At the HSE level, As4 Cd1 Li4 Mg2 Zn1 (I-42m) shows a ρ of 3.981 g/cm³, a mean nearest-neighbour distance of 2.625 Å, an a-axis lattice constant of 6.138 Å, a cell parameter along the c axis of 12.27 Å, an average distance d_avg from Zn to the 4 nearest atoms of 2.584 Å and an average distance d_avg from Cd to the 4 nearest atoms of 2.727 Å. At the GGA-PBEsol level, Ga2 Ge1 N4 Zn1 (I-42m) shows a lowest optical-branch frequency at the BZ center (negative for an imaginary mode) of 174.8 cm⁻¹, an average κ_L at 300 K of 84.67 W m-1 K-1, a κ_L (⊥ c, 300 K) of 83.56 W m-1 K-1, a κ_L along the c axis at 300 K of 86.88 W m-1 K-1 and a mean κ_lat of the monoisotopic crystal at T = 300 K of 94.21 W m-1 K-1. According to GGA-PBEsol, Fe1 Ta2 (P-3m1) (at 2.5 GPa) has an atomic volume of 14.8 Å³ per atom. At the HSE level, Al1 Cd3 Zn2 (Cmmm) shows an E_f of 0.11 eV atom⁻¹. According to mTASK, Lu1 O8 Ta1 Ti2 (I-4m2) (remark: doubtful) has a direction-averaged hole mass m_h (harmonic mean) of 1.714 m₀. At the AM05 level, K1 N1 O2 (Imm2) shows an atomic volume of 18.7 Å³ per atom. Experimentally, K1 N1 O2 (Cm) has a volume of 18.41 Å³/atom (diffraction). At the r2SCAN-L level, Fe1 V2 (P-3m1) (at 2.5 GPa) shows a DOS near E_F (about ±0.2 eV) of 0.524 states/eV per atom. According to HSE, WFe5 (P-62m) has a DOS near E_F (about ±0.2 eV) of 0.698 states/eV per atom, a Hill-averaged shear modulus G_H of 167.7 GPa, a Young's modulus (Voigt–Reuss–Hill average) of 430.5 GPa, a C11 of 553.5 GPa, a C12 of 263.3 GPa and a C13 of 181.6 GPa. At the r²SCAN level, NaLiO2 (P-6m2) shows a direction-averaged hole mass m_h (harmonic mean) of 2.392 m₀. According to DFT-LDA, Ca1 Cu2 Pb2 Sc1 (P-3m1) has a DOS near E_F (about ±0.2 eV) of 0.467 states/eV per atom. At the HSE level, Er3 In1 O1 (Pm-3m) shows a DOS near E_F (about ±0.2 eV) of 0.575 states/eV per atom, a spin polarisation near the Fermi level of 21.49 % and a largest atomic spin magnetic moment of 3.037 μ_B. According to PET-OMAD-S (machine-learned potential), Br8 Cs1 Rb3 (Cm) has an E_f of -1.35 eV atom⁻¹. According to r²SCAN, Cd2GeSiAs4 (I-4) (remark: doubtful) has a direction-averaged optical dielectric constant of 12.85 and a long-wavelength index of refraction (isotropic average) of 3.585. At the GGA-PBEsol level, C2 Nb3 (R3m) shows an E_f of -0.54 eV atom⁻¹. At the r²SCAN level, Au2 Pd2 Sn1 (I4/mmm) shows an atomic volume of 17.1 Å³ per atom. According to HSEsol+SOC, Ag1 Ga1 Hg2 Te4 (I-42m) has a calculated VBM–CBM gap of 0.19 eV. At the r2SCAN+D3(BJ) level, Cu2 Hf1 S1 Te2 (C2/m) (remark: doubtful: it includes the strain energy of another functional's geometry) shows an E_f of -0.72 eV atom⁻¹. According to r²SCAN, In2 O4 Sr1 (Pnma) (-0.8% biaxial strain in the (001) plane) has an a-axis lattice constant of 9.772 Å, a cell length b of 3.250 Å, a cell parameter along the c axis of 11.61 Å, a ρ of 6.871 g/cm³, a mean nearest-neighbour distance of 2.222 Å and a shortest Sr–X distance (X in the first shell) of 2.536 Å. Experimentally, In2 O4 Sr1 (Pnma) has a = 9.809, b = 3.265, c = 11.449 Å (diffraction, on the paper's own axes). According to r²SCAN, Au1 Cu1 In2 Se4 (I-4) has an a-axis lattice constant of 5.919 Å, a cell parameter along the c axis of 11.90 Å, a ρ of 6.423 g/cm³ and a mean nearest-neighbour distance of 2.495 Å. At the mBEEF level, RbTlPdF3Br (Pm) (+2% biaxial strain in the (001) plane) shows a calculated VBM–CBM gap of 1.99 eV. At the GGA-PBEsol level, Cl6 Ge2 Rb1 Tl1 (R3) shows a lowest optical-branch frequency at the BZ center (negative for an imaginary mode) of 29.62 cm⁻¹, a direction-averaged optical dielectric constant of 4.491 and a long-wavelength index of refraction (isotropic average) of 2.119. At the GFN1-xTB (tight binding) level, GaB3N2P2 (Imm2) shows a lowest optical-branch frequency at the BZ center (negative for an imaginary mode) of -144.3 cm⁻¹. According to TASK, Be1 Cd2 Hg1 Te4 (I-42m) has a direction-averaged hole mass m_h (harmonic mean) of 0.266 m₀. At the r²SCAN level, LaY4Au (P4/mmm) (remark: doubtful) shows a basal-plane resistivity due to electron-phonon scattering at 300 K of 106.2 micro-ohm cm, a c-axis resistivity due to electron-phonon scattering at 300 K of 124.2 micro-ohm cm, a λ of 1.087 and an electron mean free path (EMFP) at 300 K of 1.350 nm. At the r²SCAN level, Ca1 Cu1 La1 Ni1 (Amm2) shows an atomic volume of 23.2 Å³ per atom. According to evGW0@r2SCAN, Cd1 Te4 Zn3 (R3m) (+4.5% uniaxial strain along [11-20]) has a calculated lowest direct bandgap of 2.095 eV. At the HSE level, Br1 Cl5 Cs2 Ge1 (I4mm) (-0.8% uniaxial strain along [110]) shows a calculated lowest direct bandgap of 3.229 eV. According to PET-OMat-S+D3(BJ) (machine-learned potential), Al1 In1 N7 Sc5 (R3m) (remark: without LO-TO splitting) has a maximum zone-center phonon frequency (no LO-TO splitting) of 669 cm⁻¹. At the r²SCAN level, Ba1 In1 Pt1 Zn1 (R3m) (+1.5% uniaxial strain along [0001]) shows an average transverse strain of -0.281 %. According to HSE, SrCaAuSb (F-43m) has a calculated VBM–CBM gap of 0.68 eV. According to rVV10, AuAs (P4/nmm) has an atomic volume of 20.5 Å³ per atom. According to HSE12s, Cu5 Rh1 (Cmmm) has an atomic volume of 12.4 Å³ per atom.